First-principles data

| Compound | Space group | Case | Method | Remark | Result | measured |
|---|---|---|---|---|---|---|
| low cristobalite (silicon(IV) oxide) | - | uniaxial [001] strain of +2%, laterally clamped | GGA-PBEsol | - | strain energy 0.466 meV per atom; axial stress under uniaxial loading (tensile positive) 0.862 GPa | - |
| BaEuGe4P4 | P42mc | - | PBE+U | - | cell volume per atom 24.5 Å^3/atom | - |
| cubic lead(II) titanate | No. 221 | under 8 GPa pressure | BLYP | without LO-TO splitting | top zone-centre optical mode 498 cm-1 | PbTiO3 (tetragonal perovskite, P4mm) at ambient pressure: highest zone-centre phonon = 626.8 cm⁻¹ (ceramic, 300 K, unpolarised Raman) |
| AlBN2 | P3m1 | -2% uniaxial strain along [11-20] | GGA-PBEsol | - | conduction-band effective mass 0.49 m0 | - |
| orthorhombic W2Al2BC | No. 38 | - | PET-MAD-S 1.6 (machine-learned potential) | without LO-TO splitting | top zone-centre optical mode 591 cm-1 | - |
| rhombohedral magnesium metastannate | No. 155 | - | PBE+D3 | doubtful | harmonic average of the effective mass of holes over crystal directions 2.274 m0 | - |
| tetragonal GeSi11 | No. 115 | under biaxial strain of +1.2% in the (001) plane | LDA | doubtful: the gap is so narrow that the bands may be inverted | conduction-band effective mass 0.26 m0 | - |
| orthorhombic Ca3CdO4 | No. 65 | uniaxial [100] strain of -1.5%, laterally clamped | r²SCAN | - | strain energy 2.415 meV per atom; axial stress under uniaxial loading (tensile positive) -3.401 GPa | - |
| CdZn2O3 | Cm | +2.25% uniaxial strain along [100], other dimensions held | GGA-PBE | - | average nearest-neighbor distance ⟨dNN⟩ 2.045 Å; min. O–1NN distance 1.978 Å; longest O bond length in the first coordination shell 2.243 Å | - |
| hcp La | P63/mmc | -1.2% uniaxial strain along [11-20] | BLYP | - | calculated energy band gap 0.00 eV | unstrained La (Fm-3m): band gap = 0 eV (a metal, no gap) |
| orthorhombic PbMg2SeTe2 | No. 44 | uniaxially strained by +2% along [010] | BLYP+D3 | doubtful | conduction-band effective mass 0.37 m0 | - |
| cubic AuAgZn2 | No. 225 | - | GGA-PBE | - | cell volume per atom 16.0 Å^3/atom | volume = 15.60 Å³/atom (diffraction) |
| trigonal SnGe | No. 156 | - | GGA-PBEsol | - | cell volume per atom 28.6 Å^3/atom | - |
| PbSb2Te4 | I-4m2 | - | GGA-PBEsol | - | ρ 6.794 g/cm3; average nearest-neighbor distance ⟨dNN⟩ 3.033 Å; unit-cell edge length a 6.167 Å; lattice constant c 12.35 Å; average distance from the Pb site to its 6 nearest neighbors 3.115 Å | - |
| trigonal InGa3Te2Se2 | No. 156 | - | PBE+D3(BJ) | - | Hill shear modulus 16.67 GPa; modulus of elasticity (Hill average) 41.70 GPa; elastic tensor component C11 70.45 GPa; elastic tensor component C12 20.29 GPa; elastic tensor component C13 13.61 GPa; elastic tensor component C33 33.47 GPa | - |
| trigonal ZrSiC2 | No. 156 | P3m1-ordered, unlike-pair fraction 38% | rSCAN | doubtful: it includes the strain energy of another functional's geometry | total energy with respect to the P63mc-ordered phase -11.23 meV per atom | - |
| trigonal Mo2Se3Te | No. 156 | uniaxially strained by +1% along [11-20] | PBE+D3(BJ) | - | mean transverse strain ε_trans -0.191 % | - |
| 6H-zinc monosulfide | - | uniaxially strained by -3% along [0001] | GGA-PBE | - | mean transverse strain ε_trans 0.729 % | - |
| trigonal CdGe2HfO5 | No. 156 | - | r²SCAN | doubtful: the gap is so narrow that the bands may be crossed or inverted | calculated energy band gap 0.06 eV | - |
| rhombohedral Hf3V2N5 | No. 166 | uniaxial [0001] strain of +3%, laterally clamped | GGA-PBE | - | average nearest-neighbor distance ⟨dNN⟩ 2.198 Å; min. V–1NN distance 2.083 Å; longest V bond length in the first coordination shell 2.242 Å | - |
| hexagonal Ba3SeTe2 | No. 187 | P-6m2-ordered, unlike-pair fraction 19% | GGA-PBEsol | - | energy relative to the P-6m2 ordering with 38% unlike pairs -11.02 meV per atom | - |
| NiIBr | - | sheet | HSEsol | - | maximum local spin moment 1.490 μ_B | - |
| trigonal titanium(IV) oxide | No. 154 | under biaxial strain of -1.2% in the (11-20) plane | r²SCAN | - | calculated direct band gap 3.987 eV | unstrained TiO2 (anatase, I41/amd): smallest direct gap = 3.98 eV (experiment quoted from earlier work) |
| orthorhombic sodium metagermanate | No. 36 | under 10 GPa pressure | HSE06@PBE | - | calculated direct band gap 5.458 eV | - |
| Cd4Sb6ICl | C2 | - | GGA-PBE | - | conduction-band effective mass 0.26 m0 | - |
| trigonal TiNbV2N4 | No. 156 | - | PET-OMat-S (machine-learned potential) | - | lowest zone-centre optic mode frequency (negative when imaginary) 127.7 cm-1 | - |
| monoclinic MgCdZn2Se4 | No. 8 | - | PBE+D3(BJ) | - | E_form -0.75 eV atom⁻¹ | - |
| γ′-Ni3Ga | - | - | LDA | - | calculated energy band gap 0.00 eV | band gap = 0 eV (Cu3Au type, a metal, no gap) |
| L12 TaIr3 | - | under biaxial strain of +2.25% in the (001) plane | GGA-PBEsol | - | cell volume per atom 15.0 Å^3/atom | unstrained TaIr3 (Pm-3m): volume = 14.67 Å³/atom (diffraction) |
| tetragonal Fe2Co2Ni3 | No. 107 | - | PET-OMat-S (machine-learned potential) | - | compression modulus 157 GPa | - |
| orthorhombic Na2NiAlF7 | No. 74 | - | HSE | - | maximum local spin moment 1.759 μ_B | Na2NiAlF7 (phase not stated): ordered moment = 1.1 μB (for Ni, 4.2 K, neutron diffraction) |
| rhombohedral Cr2AlNbTe6 | No. 146 | - | GGA-PBEsol | - | E_form -0.23 eV atom⁻¹ | - |